Ge₅C₃ (Pmm2) by DFT (PBE) -> cell volume per atom 15 A^3/atom
IrCoGeSi (P2₁), +2% [001] uniaxial strain by r2SCAN meta-GGA -> cell volume per atom 13 A^3/atom
Ga3AlO6 (R3), -0.75% uniaxial strain along [0001] by DFT (PBEsol) -> cell volume per atom 9 A^3/atom
rock salt zirconium mononitride (Fm3̄m) by PET-MAD-S 1.6 (machine-learned potential) -> cell volume per atom 12 A^3/atom; vs expt.: volume = 11.99 Å³/atom (diffraction)
Ta₃VSe₁₀ (P4̄) by PET-MAD-S 1.6 (machine-learned potential) -> cell volume per atom 27 A^3/atom
TiW₃ (P2/m) by PET-MAD-S 1.6 (machine-learned potential) -> cell volume per atom 16 A^3/atom
LaVO₂S (P4/mmm) by PET-OMat-S (machine-learned potential) (remark: not the ground state) -> cell volume per atom 15 A^3/atom
HfSn₂SiO₈ (Pmmm), -2% isotropic strain within the (001) plane by r2SCAN meta-GGA -> cell volume per atom 11 A^3/atom
cubic SbRb3 (Fm-3m) by BLYP -> cell volume per atom 48 A^3/atom
K₂MgH₄ (I4/mmm) by r2SCAN meta-GGA -> cell volume per atom 16 A^3/atom; vs expt.: volume = 15.82 Å³/atom (diffraction)
MgZn2O3 (Cmc21), Cmc21 order with 33% unlike pairs by DFT (PBE) -> cell volume per atom 12 A^3/atom
Pd (palladium) (Fm3̄m) by DFT (PBE) -> cell volume per atom 15 A^3/atom; vs expt.: volume = 14.75 Å³/atom (diffraction)
Ca₃PbS (Pm3̄m), at 1 GPa by DFT (PBEsol) -> cell volume per atom 29 A^3/atom
InGa₂N₃ (P6₃mc), -1% isotropic strain within the (0001) plane by DFT (PBE) -> cell volume per atom 13 A^3/atom
MnCrGe2 (Fm-3m) by MACE-MPA-0 (machine-learned potential) -> cell volume per atom 14 A^3/atom
YSc₂InN₄ (P2/m) by r2SCAN meta-GGA -> cell volume per atom 13 A^3/atom
TaNb₂VO₁₀ (Pm), -1.5% isotropic strain within the (001) plane by PET-OMat-S+D3(BJ) (machine-learned potential) -> cell volume per atom 14 A^3/atom
cubic cesium lead tribromide by PW91 -> cell volume per atom 43 A^3/atom; vs expt.: volume = 40.45 Å³/atom (diffraction)
TaReS4 (P-6m2), at 6 GPa by optB88-vdW -> cell volume per atom 17 A^3/atom
Cs₂CaF₄ (I4/mmm) by MACE-MPA-0 (machine-learned potential) -> cell volume per atom 23 A^3/atom
Ti₂Mo₂CN (I4̄m2), at 12 GPa by PET-OMat-S (machine-learned potential) -> cell volume per atom 12 A^3/atom
GeGa4Te7 (P-3m1) by DFT-LDA -> cell volume per atom 26 A^3/atom
wurtzite gallium antimonide, -0.5% isotropic strain within the (0001) plane by r2SCAN meta-GGA -> cell volume per atom 28 A^3/atom
CdSnSeTe (Pmm2) by PET-OMat-S (machine-learned potential) -> cell volume per atom 30 A^3/atom